compound	space group	system	functional	volume [Å³ per atom]	experiment
C3HfSiTa3	R3m, rhombohedral	-	r2SCAN	13	-
zirconium oxide Zr3O	R-3c, rhombohedral	uniaxial [11-20] strain of +0.75%	PET-OMat-S (machine-learned potential)	18	unstrained Zr3O (R-3c): volume = 17.83 Å³/atom (diffraction)
calcium iron boride CaFe2B2	I4/mmm, tetragonal	at 2 gigapascals	MACE-MPA-0 (machine-learned potential)	12	-
lutetium scandium oxide LuSc3O6	R-3, rhombohedral	-	MACE-MPA-0 (machine-learned potential)	13	-
C4N5S3	P-1	-	rVV10	14	volume = 14.26 Å³/atom (293 K, diffraction)
BeHg3Se2Te2	Cmm2, orthorhombic	-	BEEF-vdW	31	-
rubidium manganese niobium oxide Rb2Mn2Nb4O13	C2/m, monoclinic	-	PBE+U	15	-
ZnTe	P63/mmc	at 4 GPa	HSE06	27	ZnTe (F-43m) at ambient pressure: volume = 28.08 Å³/atom (diffraction)